With HSE06 hybrid DFT, we obtain for Zr2CaO2N2 (Cmc21) a calculated min. direct gap of 2.89 eV.

With HSE06 hybrid DFT, we obtain for Ag2PbO2 (silver lead oxide) (C2/c) a calculated min. direct gap of 2.83 eV, a calculated E_g^SOC of 2.39 eV, a D_calc of 8.22 g/cm3 and an energy relative to the most stable decomposition products of -16 meV atom⁻¹.

Calculations on Sr3BiN (strontium bismuth nitride) (Pm-3m) with HSE06 hybrid DFT yield a calculated min. direct gap of 0.94 eV. When Sr3BiN (Pm-3m) is measured, the band gap is 0.89 eV (powder, diffuse reflectance).

Calculations on Mg3GeSe4 (P4/nmm) with HSE06 hybrid DFT yield a calculated min. direct gap of 0.88 eV.